DFT results

We ran r²SCAN on Ti₅Rh₄Pd (P4/mmm, tetragonal) and found that its calculated energy gap is 0.00 eV.
We ran HSE on L12 VRh₃ and found that its calculated energy gap is 0.00 eV.
When LaFeGe₂ (P2₁/m, monoclinic) is calculated with HISS, the calculated energy gap is 0.00 eV.
As measured, bulk YB2C2 (phase not stated) has a band gap of 0 eV (a metal, no gap). When the (101) surface of YB₂C₂ (I4/mcm, tetragonal) (12.7 Å thick film) is calculated with HSE, the calculated energy gap is 0.00 eV.
When a (11-20) surface slab of LaHg₂ (around 8 angstroms thick, outermost mercury swapped out for cadmium) is calculated with r²SCAN, the calculated energy gap is 0.00 eV.
When the (010) surface of Sr2ZrSnO6 (P21/c) (8.7 Å film) is calculated with HSE, the calculated energy gap is 4.15 eV.
When KSeO4 (P-1) is calculated with HSE, the calculated energy gap is 5.70 eV.
When the (101) surface of Mg₄AlSn (P4/mmm, tetragonal) (3.9 Å thick film) is calculated with HSE, the calculated energy gap is 0.00 eV.
We ran HSE on the (100) surface of Li3UO4 (I4/mmm) (4.4 Å film) and found that its calculated energy gap is 3.06 eV.
When cobalt(III) chloride (C2/m, monoclinic) is calculated with HSE, the calculated energy gap is 3.33 eV.
We ran N12 on CsKIn₂F₆ (R3, rhombohedral) and found that its calculated energy gap is 3.35 eV.
We ran HSE on CeHg (Pm-3m, cubic) and found that its calculated energy gap is 0.00 eV.
We ran HSE on the (100) surface of RbAgHgTe₂ (C2/m, monoclinic) (13.7 Å thick film) and found that its calculated energy gap is 1.07 eV.
We ran HSE on TiCoPtAl (I-4m2, tetragonal) and found that its calculated energy gap is 0.00 eV.
We ran HSE on the (11-20) surface of TiCuAl₂ (R-3m, rhombohedral) (5.6 Å thick film) and found that its calculated energy gap is 0.00 eV.
We ran HSE03 on the (100) surface of Hf₂Nb₂CN₂ (Imm2, orthorhombic) (11.0 Å thick film) and found that its calculated energy gap is 0.00 eV.
We ran PBEsol+DMFT on Ti₂NbVPt₁₂ (I4/mmm, tetragonal) and found that its calculated energy gap is 0.00 eV.
Experiment gives WMoS2Se2 (alloy, P63/mmc) an optical gap of 1.74 eV (nanostructure, UV-Vis absorbance). We ran rVV10 on a two-dimensional (2D) nanosheet of WMoS₂Se₂ (P2/m, monoclinic) (3-layer stack) and found that its calculated energy gap is 0.76 eV.
When Co2Ti3Ge4 (C2/m) is calculated with HSE, the calculated energy gap is 0.00 eV.
When K₄Li₂AsSb (Amm2, orthorhombic) is calculated with HSE, the calculated energy gap is 1.31 eV.
We ran r²SCAN on the (110) surface of Bi3SbS6 (Cmc21) (8.5 Å film) and found that its calculated energy gap is 1.48 eV.
When the (110) surface of half-Heusler ThRhSb (9.4 Å thick film) is calculated with HSEsol, the calculated energy gap is 0.73 eV.
We ran PBEsol0 on InAl₃SbAs₃ (Pmm2, orthorhombic) and found that its calculated energy gap is 1.98 eV.
When the (010) surface of KLiBr₂ (Cmcm, orthorhombic) (21.7 Å thick film) is calculated with HSE, the calculated energy gap is 5.20 eV.
We ran AK13 on Li₄S₃OH₄ (Pm, monoclinic) and found that its calculated energy gap is 4.57 eV.
We ran HSE on the (11-20) surface of ZrTi3C2S2 (P3m1) (8.1 Å film) and found that its calculated energy gap is 0.00 eV.
We ran HSE12s on the (001) surface of yttrium pentaphosphide (P2₁/m, monoclinic) (15.5 Å thick film) and found that its calculated energy gap is 0.00 eV.
We ran HSE on Ti₂WSeTe₅ (Cm, monoclinic) and found that its calculated energy gap is 0.00 eV.
We ran HSE on a (101) surface slab of Mg₂Pt₄Pd₂B (approx. thickness: 9 Å, orientation: {111} (parent cubic basis), substitution: Hg for outermost Mg) and found that its calculated energy gap is 0.00 eV.
We ran HSE on the (001) surface of Sr₂Pb (Pnma, orthorhombic) (10.1 Å thick film) and found that its calculated energy gap is 0.23 eV.
When a (110) film of LaAu2 (about 8 Å thick, with Cu for the outermost Au) is calculated with HSE, the calculated energy gap is 0.00 eV.
When ScPt₂Si (Cmcm, orthorhombic) is calculated with HSE, the calculated energy gap is 0.00 eV.